Calculated properties

According to TPSS, the (001) surface of orthorhombic titania (space group Pnma) (thickness t = 9.0 Å) has an ionization energy of 6.60 eV. Experiment gives TiO2 (P42/mnm) an ionisation energy of 7.36 eV (single crystal, (001) face, photoelectron spectroscopy).
According to DFT-LDA, the (100) surface of orthorhombic Hg2ZnSeTe2 (space group Imm2) (thickness t = 8.8 Å) has an ionization energy of 5.33 eV.
According to GGA-PBE, the (010) surface of orthorhombic HfZr2CN2 (space group Immm) (thickness t = 9.2 Å) has a calculated band gap of 0.00 eV.
According to GGA-PBEsol, Bi substituting for Nb (next to 2 C and 4 N) in Nb2WCN2 (space group Amm2) (1 in 10) has a substitution energy of 6.63 eV.